Computed values

monoclinic GaIn₃Cu₄O₈ (space group P2/m), +1% uniaxial strain along [100]; GGA-PBEsol; maximum first-shell bond length around gallium: 2.066 angstrom; mean transverse strain ε_trans: -0.259 %
monoclinic LiYO2 (space group P21/c), +1.2% biaxial strain in the (001) plane; vdW-DF-cx (remark: doubtful); hole effective mass m_h* harmonically averaged over directions: 1.482 mₑ
trigonal Mn₂YbSb₂ (space group P3̄m1), -3% biaxial strain in the (0001) plane; r²SCAN+rVV10 (remark: 4f moments left out); net magnetization: 0.00 μB per atom
MoReS3Se, sheet, +1.5% uniaxial strain along a shortest lattice vector; DFT-LDA (remark: doubtful); work function: 4.54 eV
orthorhombic FeTmB₄ (space group Pbam); GGA-PBE; a: 5.851 angstrom; length of lattice vector b: 11.32 angstrom; c-axis length: 3.340 angstrom
monoclinic Ta₂LiKO₆ (space group C2); GGA-PBEsol; cell volume per atom: 13.8 A^3/atom
rhombohedral CaGeCO (space group R3m); GGA-PBE (remark: doubtful: it includes the strain energy of another functional's geometry); formation energy per atom: 0.05 eV/atom
otavite (CdCO3) (space group R-3c), -3.6% biaxial strain in the (10-10) plane; GGA-PBE; cell volume per atom: 11.6 A^3/atom; vs experimental value: unstrained CdCO3 (R-3c): volume 11.39 Å³/atom (diffraction)
cubic titanium monosilicide (space group Fm3̄m); GGA-PBE; cell volume per atom: 16.5 A^3/atom
monoclinic Bi₂Ba₂O₅ (space group P2₁/c), +1.2% biaxial strain in the (001) plane; BLYP; hole effective mass m_h* harmonically averaged over directions: 1.531 mₑ
wurtzite beryllium telluride; SCAN; cell volume per atom: 22.4 A^3/atom
orthorhombic In₇Au₄Sb (space group Amm2); GGA-PBEsol; cell volume per atom: 23.7 A^3/atom
rhombohedral MnFeBiSrO₆ (space group R3), -3% uniaxial strain along [0001]; DFT-LDA; maximum site-projected spin moment: 3.763 Bohr magnetons
orthorhombic Pd₃Mo₂ (space group Cmcm); GGA-PBE; cell volume per atom: 15.2 A^3/atom
tetragonal GeSi₅ (space group I4̄m2), at 1 GPa; PET-OMAD-S (machine-learned potential); cell volume per atom: 20.2 A^3/atom
Sn2GeSi (space group P-4m2); PBE+D3; incompressibility: 52 GPa
orthorhombic SnGeO₂ (space group Cmc2₁); rev-vdW-DF2; a: 4.700 angstrom; length of lattice vector b: 4.900 angstrom; c-axis length: 11.48 angstrom; theoretical density: 5.612 g/cm^3; average distance from each atom to its closest neighbor: 1.985 angstrom; distance from tin to the closest atom in its first coordination shell: 2.150 angstrom
palladium(II) selenite, ultrathin sheet; HSE06@PBE; electron affinity: 3.70 eV
Si2GeC (space group P-4m2), +0.8% uniaxial strain along [110]; GGA-PBEsol; a: 3.432 angstrom; c-axis length: 5.112 angstrom; theoretical density: 3.883 g/cm^3; average distance from each atom to its closest neighbor: 2.066 angstrom; distance from germanium to the closest atom in its first coordination shell: 2.325 angstrom; maximum first-shell bond length around germanium: 2.325 angstrom
cubic PtW₃ (space group Pm3̄m); GGA-PBE; incompressibility: 300 GPa
trigonal La₂NAs (space group P3m1); PBE0; calculated bandgap energy: 2.20 eV
hexagonal Al₃Hf₃C₅ (space group P6₃/mmc), at 4 GPa; SevenNet-0 (machine-learned potential); cell volume per atom: 11.8 A^3/atom
rhombohedral iron palladium (space group R3̄m), -1% biaxial strain in the (0001) plane; MACE-MPA-0 (machine-learned potential); energy difference ΔE with respect to the unstrained lattice: 3.122 meV atom⁻¹; average of the two in-plane principal stresses (tension taken as positive): -3.649 GPa
orthorhombic AlWTi (space group Fmm2); PW91; cell volume per atom: 16.2 A^3/atom